Calculated properties

Rh4Zn (I4/m) was studied in DFT-r2SCAN (remark: metallic, and in good metals electrons carry most of the heat), where its bulk over shear modulus equals 2.14, its longitudinal sound speed equals 5.82 km/s, its transverse sound speed equals 3.12 km/s, its mean sound speed equals 3.48 km/s, its Debye temperature equals 434 K and its minimum lattice thermal conductivity equals 1.2 W/(m K).

SrAg10Al2 (Fmmm) was studied in DFT-r2SCAN, where its shear modulus equals 25.7 GPa, its Young's modulus equals 70.1 GPa, its Poisson ratio equals 0.36, its density equals 8.29 g/cm³, its hydrostatic bulk modulus equals 84.6 GPa and its universal anisotropy index equals 0.96.

CaHBr2 (C2/m) was studied in r2SCAN+rVV10, where its electron effective mass equals 1.10 m_e.

Within DFT-r2SCAN, Nb5Mo4Cu (P4/mmm) is found to have a reflectance (450 nm) of 56 %, a reflectance (550 nm) of 58 %, a reflectance (633 nm) of 62 % and a reflectance (650 nm) of 63 %.

monoclinic Cs<sub>2</sub>Na<sub>2</sub>CeO<sub>4</sub> (C2/m, No. 12) was studied in DFT-r2SCAN, where its hole mass (at 23° from [101]) equals 4.2 m_e, its hole mass (along b) equals 12 m_e and its hole mass (at 15° from [10−1]) equals 26 m_e.

Within r2SCAN+U, Tutton salt Tl<sub>2</sub>Co(SeO<sub>4</sub>)<sub>2</sub>·6H<sub>2</sub>O is found to have a magnetisation of 0.098 T.

orthorhombic CaMn<sub>2</sub>O<sub>4</sub> (Fddd, No. 70) was studied in r2SCAN+U, where its electrons per atom (filled shells, Mn 3d) equals 4.9, its band centre from the valence band top (filled shells, Mn 3d) equals -3.29 eV, its electrons per atom (filled shells, O 2p) equals 5.1 and its band centre from the valence band top (filled shells, O 2p) equals -2.81 eV.

trigonal Ra<sub>3</sub>Sc<sub>2</sub>UO<sub>9</sub> (P-3m1, No. 164) was studied in DFT-r2SCAN, where its mean Bader charge (Ra) equals 1.61 e, its mean Bader charge (Sc) equals 2.08 e, its mean Bader charge (U) equals 2.90 e and its mean Bader charge (O) equals -1.32 e.

Within DFT-r2SCAN, tetragonal CoNi<sub>4</sub>Al<sub>5</sub> (P4/mmm, No. 123) is found to have a plasma frequency of 6.10 eV, a rms Fermi velocity of 6.62 ×10⁵ m/s, a resistivity times mean free path of 9.03 ×10⁻¹⁶ Ω m², a lowest plasma frequency of 5.27 eV, a highest plasma frequency of 6.47 eV and a resistivity times mean free path along best axis of 7.99 ×10⁻¹⁶ Ω m².

SrYb2O4 (Pnma) was studied in DFT-r2SCAN, where its volume equals 14.0 Å³/atom. In experiments on it, the volume is 13.99 Å³/atom (diffraction).

Within r2SCAN+rVV10, Ag3I2Cl (P3m1) is found to have a formation energy of -0.34 eV/atom.

Within DFT-HSE06, tetragonal BaSr<sub>3</sub>Pd<sub>2</sub>O<sub>4</sub>F<sub>4</sub> (P4mm, No. 99) is found to have a theoretical least direct gap of 1.85 eV.